Calculations on ordered MoTe₀.₅Se₁.₅ in Pbcm (temperature: 300, bands: hse06, carriers: electrons, doping: 19) with phonons at Γ and the response to a field (r2SCAN+rVV10) yield a low-frequency dielectric constant used as input to AMSET of 14.1 and an effective polar optical phonon energy ħω_po of 31 meV. With r2SCAN, we obtain for a (1 3 1) slab of Al1 Mn3 V2 in Cmmm a work function of 4.6 eV. With HSE06, we obtain for Ca3Sn2O7 in Cmc21 a magnetic moment of 0.0 μB/atom. Calculations on a (01-12) slab of 1T-tungsten disulfide in P-3m1 with r2SCAN+rVV10 (remark: perhaps lowered by a distortion) yield a surface formation energy of 0.3 J m-2. With r2SCAN, we obtain for a (1 1 0) slab of cubic potassium niobate a surface formation energy of 1.1 J m-2. Calculations on Se7 Y5 in C2/m (gap: HSE06) with PBEsol, with independent particles yield an absorber thickness for OD = 3 at λ = 193 nm of 51 nm, a n (film, λ = 193 nm) of 1.82 and an optical constant k of the film at 193 nm of 2.10. With Boltzmann equation in r2SCAN+rVV10, we obtain for As7 Ge4 In1 Rb2 in Cm (remark: without scattering by electrons) a lattice thermal conductivity anisotropy ratio κ_max/κ_min at room temperature (BTE, r2SCAN) of 8.60, a lattice thermal conductivity along the least conductive direction at room temperature (BTE, r2SCAN) of 0.38 W m-1 K-1 and an average κ_lat (r2SCAN+vdW, 300 K) of 1.53 W m-1 K-1. With HSE06, we obtain for Bi2 Ge2 Se5 in P-3m1 a calculated smallest direct gap of 0.85 eV. Calculations on Hg1 La1 Ni1 in Cmcm with r2SCAN yield a volume of 23 A^3/atom. Calculations on Ge2 O6 Zr1 in P-31m (temperature: 300, grain: 1) with r2SCAN yield a lattice thermal conductivity along the c axis at room temperature (BTE, r2SCAN) of 15.90 W m-1 K-1. With HSE06, on the structure from r2SCAN, we obtain for sodium heptafluoroniobate in C2/c a HSE06 electronic dielectric constant of 2.09. Calculations on Bi1 Sc1 Te3 in R3m with HSE06+D3 yield an ω_max(Γ) in HSE06 without LO-TO splitting of 253 cm^-1, a strongest IR line intensity normalized to the sum of all IR intensities, calculated with HSE06 of 53 %, a maximum IR mode intensity calculated with HSE06 of 1034 km/mol per formula unit, a total IR intensity per unit volume (HSE06) of 13.11 km/mol per Å³ and a frequency ω of the mode with the highest IR intensity at the HSE06 level of 193 cm^-1. Calculations on Ag2 Ca1 Ge1 S4 in P-42m with strained cells' stresses (r2SCAN) yield an AMSET input longitudinal modulus of 66 GPa. Calculations on Au6 Cu5 In1 in P2/m with r2SCAN yield a volume of 15 A^3/atom. Calculations on a (1 1 0) slab of Ga1 N4 Zr3 in Pm-3m with r2SCAN yield a surface formation energy of 0.9 J m-2. With a photodiode's simulation (drift-diffusion, with HSE06's gap and carriers and r2SCAN+rVV10's spectrum), we obtain for Cs3KS4 in Immm a bandwidth × quantum efficiency of 0.00 GHz and a QE (λ = 850 nm) of 0.00 %. Calculations on yttrium indium oxide in R-3 with r2SCAN yield a volume of 14 A^3/atom. As measured, YInO3 (P63cm) has a volume of 13.86 Å³/atom (diffraction). Calculations on Sc4In2O in I4/mmm with r2SCAN yield a hyperbolic bandwidth of 0.00 eV, a CIE 1976 a,b chroma of 5, a CIELAB L* of 73, a CIELAB a* of 4, a b* (yellowness/blueness) of 2 and a solar absorptance of a flat surface of 47 %. With Boltzmann equation in r2SCAN, we obtain for Cs2 Pt3 Se4 in Fmmm a relative coherence contribution to the lattice thermal conductivity at room temperature (BTE, r2SCAN) of 4.23 %, a lattice thermal conductivity anisotropy ratio κ_max/κ_min at room temperature (BTE, r2SCAN) of 9.71, a lattice thermal conductivity along the least conductive direction at room temperature (BTE, r2SCAN) of 0.28 W m-1 K-1, a mean relative phonon linewidth at room temperature (r2SCAN) of 1.4 % and a lattice thermal conductivity (κ_xx + κ_yy + κ_zz)/3 at room temperature in r2SCAN of 1.81 W m-1 K-1. Calculations on dimolybdenum carbide in P-31m with r2SCAN+rVV10 yield a density of 9.12 g/cc, a ΔE vs. competing phases of 19 meV/atom, a cohesive energy per atom of 6.70 eV per atom and an electronic DOS g(E_F) of 0.63 per eV per atom. Experimentally, Mo2C (hexagonal close-packed L'3, P63/mmc) has a density of 9.18 g/cm³ (293 K, experimental). Experimentally, Mo2C (β, hexagonal, P63/mmc) has a cohesive energy of 7.18 eV per atom (atomization energy from thermochemical data at 298 K). Calculations on a (1 0 2) slab of Pd1 Sb2 Sm1 in P4/nmm with r2SCAN yield a work function of 4.1 eV. Calculations on Mo1 N3 Y1 in C2/c with r2SCAN+rVV10 yield a CB to CB+1 separation ΔE at the CBM k-point of 0.28 eV, a minimum splitting between the top two valence bands near the VBM of 0.10 eV, an effective hole mass m_h* along the direction of smallest mass of 0.61 m0, a highest hole effective mass in any crystal direction of 2.08 m0, an abs(E_v↑ − E_v↓) of 0.00 eV and a vertical energy spacing from the valence band edge to the next band below of 0.25 eV. Calculations on SrNi4O8 in C2/m with r2SCAN+U yield a formation energy of -1.2 eV per atom. With r2SCAN, we obtain for Cr6 Si6 Zr1 in P6/mmm a calculated VBM–CBM gap of 0.0 eV. With r2SCAN+rVV10, we obtain for ordered Bi₂Te₁.₅S₁.₅ in R3m a phonon mean free path at which the normalized cumulative κ_L reaches 0.5 (BTE with r2SCAN, T = 300 K) of 41.6 nm, an isotope-pure κ_ph at room temperature, averaged over directions (BTE, r2SCAN) of 1.61 W m-1 K-1 and a τ_4ph⁻¹/τ_tot⁻¹ for heat-carrying modes (r2SCAN-BTE, T = 300 K) of 9.8 %. With r2SCAN+D4, we obtain for ordered Hf₀.₂Ti₀.₈Se₂ in C2/m a calculated VBM–CBM gap of 0.0 eV. Calculations on Cu1 Ga1 La1 O5 Sr1 in Cc with r2SCAN+rVV10 yield a density of 6.03 g/cc, a ΔE vs. competing phases of 10 meV/atom and a cohesive energy per atom of 5.60 eV per atom. With r2SCAN, we obtain for a (3 2 1) slab of La12 Ni6 Pb1 in Im-3 (spin-unpolarized) a surface formation energy of 0.9 J m-2. With r2SCAN+rVV10, we obtain for a (0 1 1) slab of La3 Li4 Sb4 in Immm a surface formation energy of 0.7 J m-2. With r2SCAN0, we obtain for Al2 B8 Ba4 Br3 Na1 O18 in P4₂nm a volume of 14 A^3/atom. Experiment gives it a volume of 13.98 Å³/atom (296 K, diffraction). With r2SCAN, for one domain at 0 K, we obtain for Ga5 Nd3 O14 Si1 in P3 a magnitude of the longitudinal piezoelectric coefficient d_33 along c of 6.5 pC/N. Calculations on Bi2 Mg2 Yb1 in P-3m1 (temperature: 300) with Boltzmann equation in PBEsol (remark: without scattering by electrons) yield a directionally averaged lattice thermal conductivity κ_l at room temperature from the phonon BTE with PBEsol force constants of 3.22 W m-1 K-1, a lattice thermal conductivity along the least conductive direction at room temperature (BTE, PBEsol) of 2.93 W m-1 K-1 and a κ_L,max/κ_L,min at room temperature from the PBEsol phonon BTE of 1.30. Measurements on Bi2 Mg2 Yb1 (P-3m1) find a thermal conductivity of 2.62 W/(m K) (polycrystal, 295 K, less the electrons' part, measured total less Wiedemann-Franz electronic part).